Computed values

Experimentally, La2CuO4 (Cmce) has a volume of 13.63 Å³/atom (diffraction). Calculations on T′-lanthanum copper oxide in I4/mmm, #139 with PET-OMat-S (machine-learned potential) yield a V/N of 14.6 Å³ per atom.

Calculations on TiHf2NbO8 in Cmm2, #35 with GGA-PBEsol yield a V/N of 11.7 Å³ per atom.

Calculations on ScB2N3 in P3m1, #156 with rev-vdW-DF2 yield a V/N of 9.2 Å³ per atom.

Calculations on CuCo2BiO4 in C2/m, #12 (pressurized to 10 GPa) with r²SCAN yield a V/N of 10.7 Å³ per atom.

Calculations on CaCuO2 in P4/mmm with r²SCAN yield a V/N of 11.6 Å³ per atom.

With GGA-PBE, we obtain for InGaPAs in Cm, #8 (-1.5% (001) biaxial strain) a V/N of 24.5 Å³ per atom.

Calculations on PbB2SnO6 in R-3, #148 with GGA-PBEsol yield a V/N of 12.1 Å³ per atom.

With PBE+D3, we obtain for Cd5Hg3Te8 in Cm, #8 a V/N of 35.1 Å³ per atom.

With MACE-MPA-0 (machine-learned potential), we obtain for CoCu in P6_3/mmc, #194 (uniaxially strained by +1.6% along [1-100]) a V/N of 11.5 Å³ per atom.

With r²SCAN, we obtain for Al4NPAs2 in I-4, #82 a V/N of 18.3 Å³ per atom.

With PET-OMat-S (machine-learned potential), we obtain for Ga2S2Te in I4/mmm, #139 a V/N of 20.5 Å³ per atom.

As measured, unstrained SrRuO3 (Pnma) has a volume of 12.08 Å³/atom (diffraction). Calculations on SrRuO3 in C2/m (+2% biaxial strain in the (100) plane) with GGA-PBE yield a V/N of 13.3 Å³ per atom.

Calculations on Ga3NPAs in P3m1, #156 with GGA-PBE yield a V/N of 18.6 Å³ per atom.

With MACE-MPA-0 (machine-learned potential), we obtain for Y2Ga3N5 in I4/mmm, #139 a V/N of 12.4 Å³ per atom.

Measurements on GaP (F-43m) find a volume of 20.24 Å³/atom (diffraction). Calculations on gallium monophosphide with MACE-MPA-0 (machine-learned potential) yield a V/N of 20.9 Å³ per atom.

With PET-OMat-S (machine-learned potential), we obtain for HfSnO4 in Cmmm, #65 (uniaxially strained by -0.5% along [001]) a V/N of 12.7 Å³ per atom.